First-principles data

## M'-TaYO4 (space group P2/c, monoclinic), neutral Ta vacancy, 24-atom simulation cell, with respect to the elemental phases
optB86b-vdW results
remark: doubtful: it includes the strain energy of another functional's geometry
defect formation energy: 17.54 eV

## AlGa2Li3O6 (space group C2/m, monoclinic), (0 1 0)-oriented surface, 13.0-Å-thick slab
PBE+D3(BJ) results
E_vac − E_VBM: 5.68 eV

## Al5Nb3 (space group Pmmm, orthorhombic)
PBE results
D(E) averaged from about 0.4 eV below to about 0.4 eV above EF: 0.517 states/eV per atom

## Pb2SSe (space group P4/nmm, tetragonal), (1 0 0)-oriented surface, 8.6-Å-thick slab
TPSS results
E_vac − E_VBM: 4.49 eV

## 1T-HfSe2, 2D sheet, thickness of 4 layers
PBE+D3(BJ) results
computed bandgap energy: 0.36 eV
measured: bulk HfSe2 (P-3m1): band gap = 1.0 eV (295 K, scanning tunnelling spectroscopy)

## Ag3PtAu2 (space group C2)
PBEsol results
ΔHf: -0.03 eV per atom

## SnSSe (space group P2_1/m, monoclinic), 2D sheet, thickness of 2 layers
PBE+rVV10L results
E_vac − E_CBM: 5.27 eV

## CaAl2Si2, (11-20) film, about 8 Å thick
optB88-vdW results
E_vac − E_CBM: 3.70 eV

## Zn2CaSb2 (space group P-3m1, trigonal), (10-11)-oriented surface, 6.9-Å-thick slab
PBE results
mean nearest-neighbor separation: 2.750 Å
geometric slab thickness excluding atomic radii: 4.218 Å
shortest interatomic contact: 2.607 Å

## AlBSb2 (space group R3m, rhombohedral)
revTPSS results
D(E) averaged from about 0.4 eV below to about 0.4 eV above EF: 0.084 states/eV per atom

## Al6As2PSb3 (space group Cm, monoclinic)
optB88-vdW results
harmonic average of the effective mass of holes over crystal directions: 0.210 m_e
isotropic shear modulus μ (Hill approximation): 35.64 GPa
Hill-averaged Young's modulus: 88.78 GPa
highest zone-center phonon frequency of the computed cell: 385.9 cm-1

## Ru3OsP8 (space group C2/m, monoclinic)
PBEsol results
V/N: 14.4 Å3/atom

## SnCuO2 (space group P4mm, tetragonal), 2D sheet, layer number N = 1
rev-vdW-DF2 results
ΔHf: -0.90 eV per atom

## PbSnSeTe (space group R3m), (11-20) surface, 8.8 Å film
r2SCAN results
remark: doubtful: it includes the strain energy of another functional's geometry
γ_surf: 0.25 J/m²

## CdSb4 (space group P2_1/c, monoclinic), (0 0 1)-oriented surface, 18.1-Å-thick slab
PBE results
computed bandgap energy: 0.00 eV

## MoSSe (space group P3m1), neutral Se vacancy (site 3 of 4), 36-atom cell, from the pure elements
MACE-MPA-0+D3(BJ) (machine-learned potential) results
defect formation energy: 2.68 eV